Calculated properties

| Crystal | Space group | System | Functional | Remark | Result | experiment |
|---|---|---|---|---|---|---|
| Sc6WO12 | R-3 | -2% uniaxial strain along [1-100] | MACE-MPA-0 (machine-learned potential) | - | cell volume per atom 11.7 Å³/atom | unstrained Sc6WO12 (R-3): volume = 11.64 Å³/atom (diffraction) |
| orthorhombic Li$_2$HgSiSe$_4$ | Aem2 | - | PBEsol+D3(BJ) | doubtful: it includes the strain energy of another functional's geometry | energy relative to the ordered I-42m structure 13.18 meV atom⁻¹ | - |